| crystal | space group | system | experiment | theory | remark | result |
|---|---|---|---|---|---|---|
| Cs2CuNbSe4 | Fddd | - | a = 5.804, b = 14.486, c = 25.418 Å (293 K, X-ray diffraction, on the paper's own axes) | MS2 | - | lattice parameter a 5.738 Å; b lattice parameter 14.782 Å; cell parameter along the c axis 25.799 Å |
| Yb2CdS4 | Fd-3m | - | - | HSEsol | in its own antiferromagnetic order | net magnetization 0.00 μB per atom |
| tetragonal TbPO₄ | - | - | - | r²SCAN+rVV10 | 4f levels left out | calculated minimum direct band gap 6.82 eV |
| rhodochrosite (MnCO3) | R-3c | - | volume = 10.28 Å³/atom (diffraction) | PBE+U | - | atomic volume 10.8 Å³/atom |
| cotunnite-type CaH₂ | Pnma | - | - | B3LYP | - | calculated energy gap 4.75 eV |
| rutile SnO₂ | - | - | formation enthalpy = -580.7 kJ/mol (tetragonal, 298 K) | PET-OMATPES (a learned potential that was trained on r²SCAN), at its own relaxed structure and not DFT's | - | formation enthalpy -1.85 eV atom⁻¹ |
| Ba3InS4Cl | I4/mcm | on the r2SCAN+rVV10 structure | - | DD-RSH-CAM with spin-orbit coupling | - | calculated energy gap 4.56 eV |
| ZnNa₂Ge₂S₆ | Cc | structure from r2SCAN relaxation | band gap = 3.25 eV | DD-RSH-CAM with spin-orbit coupling | - | calculated minimum direct band gap 4.47 eV |
| rock-salt LiCl | Fm-3m | on the r2SCAN structure | band gap = 9.4 eV (rock salt, mostly low-temperature values) | G0W0 from HSE06 | - | calculated energy gap 9.71 eV |
| PdAg₂O₂ | Immm | - | - | rVV10 | - | formation enthalpy -0.32 eV atom⁻¹ |
| α-GeSe | Pnma | - | formation enthalpy = -50.3 kJ/mol (298.15 K) | r²SCAN+rVV10 | - | formation enthalpy -0.21 eV atom⁻¹ |
| Lu5Si3 | P63/mcm | - | a = 8.2, c = 6.142 Å (diffraction) | LAK | - | lattice parameter a 8.237 Å; cell parameter along the c axis 6.168 Å |
| cubic ScN | - | - | a = 4.51 Å (rock-salt) | r²SCAN+rVV10 | - | lattice parameter a 4.489 Å |
| Tl₂TeBr₆ | P4/mnc | - | volume = 33.10 Å³/atom (diffraction) | r²SCAN-L | - | atomic volume 34.0 Å³/atom |
| H-form P₄O₁₀ | - | - | P4O10 (amorphous): optical gap = 8.6 eV (UV absorption edge) | revPBE+D3 | - | calculated energy gap 5.61 eV |
| β-UO₃ | P2₁ | - | UO3 (Pm-3m): volume = 18.06 Å³/atom (diffraction) | r²SCAN+D3 | - | atomic volume 15.2 Å³/atom |
| SbSeI | Pnma | - | SbSeI (Pnma): highest zone-centre phonon = 207 cm⁻¹ (film, Raman) | B3LYP | it relaxed far from the starting structure; without LO-TO splitting | maximum zone-center phonon frequency (no LO-TO splitting) 227 cm^-1 |
| Fe2MnSi | Fm-3m | - | volume = 10.92 Å³/atom (diffraction) | rVV10 | - | atomic volume 11.0 Å³/atom |
| monazite SmPO₄ | - | - | - | DFT (PBEsol) | of the electrons alone, at long wavelengths | refractive index 1.89; birefringence Δn 0.0766 |
| orthorhombic PdSe2 | Pbca | - | volume = 21.20 Å³/atom (diffraction) | vdW-DF-cx | - | atomic volume 19.7 Å³/atom |
| ferroelectric LiNbO3 | R3c | - | formation enthalpy = -1338 kJ/mol | rev-vdW-DF2 | - | formation enthalpy -2.73 eV atom⁻¹ |
| β-YF₃ | - | - | formation enthalpy = -1718.8 kJ/mol (298 K) | MACE-MPA-0 (a learned potential that was trained on PBE), at its own relaxed structure and not DFT's | - | formation enthalpy -4.08 eV atom⁻¹ |
| lacunar spinel Nb₄GaS₈ | - | - | band gap = 0.13 eV (cubic lacunar spinel, single crystal, 300 K, infrared reflectivity) | DFT-LDA | - | calculated energy gap 0.00 eV |
| Hg₃Tl₂Se₄ | C2/c | - | - | optB86b-vdW | - | lattice parameter a 12.079 Å; b lattice parameter 7.027 Å; cell parameter along the c axis 13.343 Å; unit cell parameter beta 116.72 ° |